Computed values

ScP2S4I (space group P4/mmm) | PET-MAD-S 1.6 (machine-learned potential) | V/N 24.5 Å³ per atom
InGaSSe (space group P3m1), +2.4% biaxial strain in the (0001) plane | HSE06@PBE | calculated direct band gap 0.487 eV
ordered Hf0.5Ti0.5Si (space group Cmmm, #65) | DFT (LDA) (remark: doubtful) | mean Fermi velocity ⟨vF⟩ 4.132 10⁵ m/s
Mo1 S8 Ta1 W2 (space group P-6m2, #187), (0001) plane strained biaxially by +1% | r2SCAN+rVV10 | electronic DOS in a window of about ±0.4 eV centered on the Fermi energy 0.167 states/eV per atom
CaGa2 (space group P6/mmm), started as P6/mmm | DFT-r2SCAN | density of states at the Fermi energy 0.385 states/eV per atom | mean Fermi velocity ⟨vF⟩ 7.814 10⁵ m/s
GeSi3C (space group R3m), +1.2% biaxial strain in the (0001) plane | rev-vdW-DF2 | V/N 17.4 Å³ per atom
Hf1 Nb1 O8 V1 Zr1 (space group I-4, #82), under an applied pressure of 1.5 GPa | DFT-r2SCAN | cell parameter a 4.988 angstrom | lattice parameter c 10.33 angstrom | ρ_calc 6.997 g/cm3 | avg. NN distance rNN 1.951 angstrom | d_min(O–first shell) 1.889 angstrom | longest O–X distance (X = first-shell neighbor) 2.267 angstrom
HfTa2MoC4 (space group R3m) | PET-MAD-S 1.6 (machine-learned potential) | ΔEf -0.65 eV/atom
Li2 Mg1 Mn3 O8 (space group R-3m, #166), uniaxial strain ε = +2.4% along [0001] | DFT-PBEsol | net spin moment 0.64 μB/atom [measured: Li2 Mg1 Mn3 O8 (P4332): net moment = 0.643 μB/atom (roughly, at 1.8 K, by magnetisation measurements, on a polycrystal)]
Ag5 I2 P1 S4 (space group Amm2, #38) | revPBE+D3(BJ) | ΔEf -0.30 eV/atom
ordered W0.5Mo0.5S2, 2D sheet, both in-plane lattice constants changed by -1.5% | DFT-PBEsol | ionization potential (IP) 5.79 eV
Al2 As2 In1 P1 (space group P3m1, #156) | PET-OMat-S (machine-learned potential) | ΔEf -0.39 eV/atom